Within r²SCAN, strontium nitride fluoride (R-3m, No. 166) is found to have a calculated smallest direct gap of 2.049 eV. zinc-blende indium phosphide ((001) biaxial strain, ε = -1.5%) was studied in PBEsol0, where its calculated smallest direct gap equals 1.963 eV. Experimentally, unstrained InP (F-43m) has a band gap of 1.35 eV (300 K). Within HSE06@PBE, InGa3Al2N6 (Pm, No. 6) (uniaxially strained by +2% along [010]) is found to have a calculated smallest direct gap of 2.712 eV. Within HSE06@PBE, ZrSe2 (I-42d) is found to have a calculated smallest direct gap of 3.030 eV. Measurements on ZrSe2 (P-3m1) find a smallest direct gap of 1.61 eV. KBa4Sb3O (I4/mcm, No. 140) was studied in r²SCAN, where its calculated smallest direct gap equals 1.335 eV. Within r²SCAN, SiGe2N4 (P21/m, No. 11) ((001) biaxial strain, ε = +1.5%) is found to have a calculated smallest direct gap of 3.323 eV. Within HSE, calcium chloride (R-3m, No. 166) is found to have a calculated smallest direct gap of 6.880 eV. In the lab, CaCl2 (Pnnm) shows a band gap of 10.5 eV (single crystal, XPS and quantum yield). Within HSE06@PBE, SiO2 (Pna21) is found to have a calculated smallest direct gap of 7.566 eV. In the lab, SiO2 (P42/mnm) shows an optical gap of 8.75 eV (single crystal, 290 K, optical absorption threshold). Zn2Al2O5 (P63/mmc) was studied in GGA-PBE, where its calculated smallest direct gap equals 2.229 eV. Within rVV10, W3MoSe8 (Imm2) (-1.5% uniaxial strain along [001]) is found to have a calculated smallest direct gap of 1.145 eV. Cd2ZnTe3 (I-4m2, No. 119) was studied in r²SCAN, where its calculated smallest direct gap equals 1.287 eV. Within GW (G0W0 from PBE), Cs2NaInF6 double perovskite is found to have a calculated smallest direct gap of 8.750 eV. Within HSE06@PBE, GeSi2N4 (P21/m, No. 11) ((001) biaxial strain, ε = -0.8%) is found to have a calculated smallest direct gap of 5.205 eV. Within GGA-PBE, In3AlN4 (Pm) (-2.25% uniaxial strain along [010]) is found to have a calculated smallest direct gap of 0.207 eV. Pb3Ti2SnO9 (P4mm) (+1.5% biaxial strain in the (001) plane, other dimensions held) was studied in HSE, where its calculated smallest direct gap equals 3.378 eV. Within HSE, a sheet of ScBiSb2Te6 is found to have a calculated smallest direct gap of 1.653 eV. Within PBE0@PBE, BaCaW2O8 (I-4, No. 82) (10 GPa) is found to have a calculated smallest direct gap of 6.805 eV. STO (Amm2, No. 38) was studied in GW (G0W0 from PBE), where its calculated smallest direct gap equals 4.061 eV. In the lab, SrTiO3 (cubic perovskite, Pm-3m) shows a smallest direct gap of 3.75 eV (Γ-Γ). Pb2SSe (C2/m, No. 12) ((001) biaxial strain, ε = +1%) was studied in GGA-PBEsol (remark: doubtful: the gap is so narrow that the bands may be crossed or inverted), where its calculated smallest direct gap equals 0.235 eV. As measured, unstrained PbS0.5Se0.5 (alloy, Fm-3m) has a band gap of 0.33 eV (300 K). CsLuTi2O6 (Amm2, No. 38) (1.5 GPa) was studied in GGA-PBEsol, where its calculated smallest direct gap equals 2.917 eV. Within GGA-PBEsol, Zn2GeSiN4 (Pc) (+2.4% uniaxial strain along [001], other dimensions held) is found to have a calculated smallest direct gap of 2.526 eV. YGa3N4 (P3m1) was studied in PBE0@PBE, where its calculated smallest direct gap equals 3.429 eV. Within PBE0@PBE, PbSn5O6 (P4mm, No. 99) is found to have a calculated smallest direct gap of 2.802 eV. Within LDA+U, Sn7GeO8 (Cm, No. 8) is found to have a calculated smallest direct gap of 1.508 eV. wurtzite zinc oxide was studied in HSE06@PBE, where its calculated smallest direct gap equals 2.466 eV. As measured, it has a band gap of 3.2 eV (bulk). Within HSE06@PBE, Ga2AlPAs2 (I-4m2, No. 119) is found to have a calculated smallest direct gap of 2.143 eV. Within r2SCAN+D3(BJ), potassium hexabromoselenate (Fm-3m, No. 225) (uniaxially strained by +2% along [110]) is found to have a calculated smallest direct gap of 2.065 eV. KScTi2O6 (Amm2, No. 38) was studied in PW91, where its calculated smallest direct gap equals 3.064 eV. Within r2SCAN+rVV10, cubic aluminum nitride (F-43m, No. 216) is found to have a calculated smallest direct gap of 4.837 eV. As measured, AlN (F-43m) has a smallest direct gap of 5.93 eV (film, spectroscopic ellipsometry). Within HSE06@PBE, ZrGe3O8 (C222, No. 21) ((100)-plane biaxial strain: -3%, cell clamped out of plane) is found to have a calculated smallest direct gap of 4.859 eV. Sc2TaNbO8 (C2, No. 5) was studied in LAK, where its calculated smallest direct gap equals 4.262 eV. Cd2SSe (P3m1, No. 156) ((11-20)-plane biaxial strain: +2.25%, cell clamped out of plane) was studied in HSE06@PBE, where its calculated smallest direct gap equals 1.396 eV.